Formula; Space group; Method; Largest sphere-integrated spin magnetic moment [Bohr magnetons]; expt.
Na3BiPu2S6; C2/m; r²SCAN; 4.74; -
AgCrS2; R3m, no. 160; r²SCAN; 2.76; ordered moment = 2.66 μB (for Cr, at 1.5 K, by neutron diffraction, on a powder)